BeZnCd₂S₂Se₂ in No. 6 / PET-OMAD-S (machine-learned potential) / volume per atom 22 Å3/atom
AlB₃Sb₃As in No. 8 / r²SCAN / volume per atom 19 Å3/atom
MgCd₂Te₃ in No. 36, -1.5% uniaxial strain along [001] / r²SCAN / volume per atom 35 Å3/atom
Al₆P₂As₃Sb in No. 115 / PBEsol / volume per atom 23 Å3/atom
Pd₂Cu₂InSn in No. 107, +0.8% biaxial strain in the (110) plane / r2SCAN+rVV10 / volume per atom 17 Å3/atom
Rb₂ZnH₄ in No. 139 / r²SCAN / volume per atom 16 Å3/atom
Sr₂K₂NiO₂S₂ in No. 139 / MACE-MPA-0 (machine-learned potential) / volume per atom 21 Å3/atom
In₂AlN₂Sb in No. 156 / PBEsol / volume per atom 19 Å3/atom
Au₃Ag in No. 25, at 1.5 GPa / EAM (force field) / volume per atom 17 Å3/atom
Hg₂SiSe₄ in No. 82 / r²SCAN / volume per atom 27 Å3/atom
NbV₃Ni₈ in No. 71 / r2SCAN+SOC / volume per atom 12 Å3/atom
ZnPtPd₂ in No. 123 / optB88-vdW / volume per atom 15 Å3/atom
Zr₃S₂Te₄ in No. 156 / LDA / volume per atom 26 Å3/atom
ordered Cs₁.₅Rb₀.₅AuBi in No. 6 / r²SCAN / volume per atom 44 Å3/atom
SrPbO₂ in No. 59 / r²SCAN / volume per atom 22 Å3/atom
KInH₂F₄ in No. 97 / PET-MAD-S 1.6 (machine-learned potential) / volume per atom 14 Å3/atom
InB₂P₂Sb in No. 156 / PET-OMat-S (machine-learned potential) / volume per atom 18 Å3/atom
Cu in No. 225, -2% uniaxial strain along [001] / PBEsol / volume per atom 11 Å3/atom [experimental value: unstrained Cu (Fm-3m): volume 11.81 Å³/atom (diffraction)]
LaGa₂Al₂ in No. 139 / PBEsol / volume per atom 20 Å3/atom
GeCu₂O₄ in No. 70, +2% biaxial strain in the (110) plane / HSE06 / volume per atom 11 Å3/atom
Ti₂AgAl₃ in No. 166 / HSE06 / volume per atom 16 Å3/atom
GdSH in P63/mmc / HSE06 / volume per atom 16 Å3/atom
TiSiC₂ in No. 8 / PET-OMAD-S (machine-learned potential) / volume per atom 12 Å3/atom
TiTaAu in No. 129 / PBEsol / volume per atom 17 Å3/atom